DFT results

RuCuAl$_2$ [Cmme, No. 67], +4.5% shear strain between [010] and [001] by PBE => calculated E$_{gap}$ 0.00 eV
Fe$_3$NiP$_4$ [Cm, No. 8] by r²SCAN+rVV10 (remark: doubtful) => calculated E$_{gap}$ 0.00 eV
zinc blende ZnS, +3% biaxial strain in the (001) plane, other dimensions held by PBEsol => calculated E$_{gap}$ 1.76 eV; vs experiment: unstrained ZnS (zincblende, F-43m): band gap 3.54 eV (300 K, direct)
VCo$_2$Ge [Fm$\bar{3}$m, No. 225] by r²SCAN => calculated E$_{gap}$ 0.00 eV
InAl$_2$N$_3$ [Cm, No. 8] by PBE0@PBE => calculated E$_{gap}$ 3.47 eV
PrN [Fm$\bar{3}$m, No. 225], +1% biaxial strain in the (001) plane by HSE06 (remark: doubtful: the cells may be in different spin or electronic states, so their differences needn't come from the stated change) => calculated E$_{gap}$ 0.00 eV; vs experiment: unstrained PrN (Fm-3m): smallest direct gap 1.03 eV (optical absorption edge)
HfPtSe4 [C2/m] by HSEsol => calculated E$_{gap}$ 0.48 eV
HfZrO$_4$ [P$\bar{4}$m2, No. 115] by GW (G₀W₀@PBE) => calculated E$_{gap}$ 5.89 eV
Cd2STe [P3m1] by HSE06 => calculated E$_{gap}$ 0.84 eV
BaSr2O3 [P-3m1], -3% uniaxial strain along [0001] by HSE06@PBE => calculated E$_{gap}$ 4.28 eV
CuInSn$_2$P$_4$ [I$\bar{4}$, No. 82], +1.2% uniaxial strain along [001] by PBE+rVV10L => calculated E$_{gap}$ 0.20 eV
ZrTiSi$_4$ [Pmmn, No. 59], +3% biaxial strain in the (010) plane, other dimensions held by r²SCAN => calculated E$_{gap}$ 0.00 eV